DFT results

Crystal, Symmetry, Functional, Bulk modulus [GPa], experiment
In2GaAlSb4, R3m, PBE+D3(BJ), 46, -
fcc Ni, -, LDA, 260, bulk modulus 186 GPa (300 K)
NbO₆Sr₂Ti, "P4/mmm, No. 123", MACE-MPA-0 (machine-learned potential), 173, -
O₂PbSnSr₆, "Fm3̄m, No. 225", PBE, 43, -
GePdPtSi, "Pmn2₁, No. 31", MACE-MPA-0 (machine-learned potential), 143, -
PTa, "I4₁md, No. 109", PBEsol, 220, bulk modulus 225 GPa (synchrotron XRD in a diamond anvil cell)
ordered ScAl₀.₅Ga₀.₅As₂, "P4/mmm, No. 123", PET-MAD-S 1.6 (machine-learned potential), 82, -
W, "Im3̄m, No. 229", PBE, 306, "bulk modulus 310.6 GPa (bcc, 298 K)"